Simulation summary

We ran r²SCAN+rVV10 on KBaPS4 (space group Pnma) and found that its mass density is 2.91 g/cm³, its energy relative to competing phases is -5 meV atom⁻¹ and its E_coh per atom is 4.12 eV per atom.
When cubic perovskite AgZnF3 is calculated with r²SCAN+rVV10, the V/N is 12 Å^3/atom. Experimentally, it has a volume of 11.77 Å³/atom (diffraction).